orthorhombic aluminium orthoborate in Cmcm, no. 63 was studied in r²SCAN, where its bulk modulus equals 195 GPa. Measurements on AlBO3 (R-3c) find a bulk modulus of 207.2 GPa (synchrotron powder XRD in a diamond anvil cell at room temperature). CuMg(SO4)2 in P21/c was studied in r2SCAN+U, where its bulk modulus equals 68 GPa. orthorhombic Rb3Te in Pnma, no. 62 was studied in r²SCAN, where its bulk modulus equals 6 GPa. Within r²SCAN, TlCu3S2 in P21/c is found to have a bulk modulus of 48 GPa. monoclinic Zr9S2 in P21/c, no. 14 was studied in PBEsol, where its bulk modulus equals 118 GPa. MgAl8O12(NO3)2 in P-3 was studied in r2SCAN+rVV10, where its bulk modulus equals 83 GPa. tetragonal ordered WGe0.25Si1.75 in P4mm, no. 99 was studied in r²SCAN, where its bulk modulus equals 228 GPa. Within r²SCAN, Li2Zr3N4 in P-3m1 is found to have a bulk modulus of 173 GPa. tetragonal SrTiPd2Bi2 in I-42d, no. 122 was studied in r²SCAN, where its bulk modulus equals 76 GPa. orthorhombic dimolybdenum trioxide in Pbcn, no. 60 was studied in r2SCAN+U, where its bulk modulus equals 210 GPa. Within PBEsol, WGeSi in P4/nmm is found to have a bulk modulus of 201 GPa. Within PBEsol, hexagonal Y3C2S in P63/mmc, no. 194 is found to have a bulk modulus of 120 GPa. Within r²SCAN, orthorhombic InGaVO4 in Imma, no. 74 is found to have a bulk modulus of 183 GPa. Within r2SCAN+rVV10, tetragonal Cs2NiSe16 in P42/nbc, no. 133 is found to have a bulk modulus of 21 GPa. Within r2SCAN+U, triclinic CuPt2TiO7 in P-1, no. 2 is found to have a bulk modulus of 184 GPa. Within r2SCAN+rVV10, monoclinic FeSeS in P21/c, no. 14 is found to have a bulk modulus of 144 GPa. Within r2SCAN+rVV10, hexagonal BaAgP in P63/mmc, no. 194 is found to have a bulk modulus of 59 GPa. Within r²SCAN, triclinic CaBi2O4 in P1, no. 1 is found to have a bulk modulus of 31 GPa. triclinic Os3GaAlSi3 in P-1, no. 2 was studied in r²SCAN, where its bulk modulus equals 220 GPa. Within r²SCAN, tetragonal Ti2Co2SnSe in P-4m2, no. 115 is found to have a bulk modulus of 152 GPa. orthorhombic ZnIn2GeN4 in Pmn21, no. 31 was studied in r2SCAN+rVV10, where its bulk modulus equals 161 GPa. DyScSe3 in Pnma was studied in r2SCAN+rVV10, where its bulk modulus equals 70 GPa. Within r²SCAN, orthorhombic indium(II) oxide in Pbca, no. 61 is found to have a bulk modulus of 36 GPa. Within r²SCAN, hexagonal Li2Ta3S6 in P63/mcm, no. 193 is found to have a bulk modulus of 73 GPa.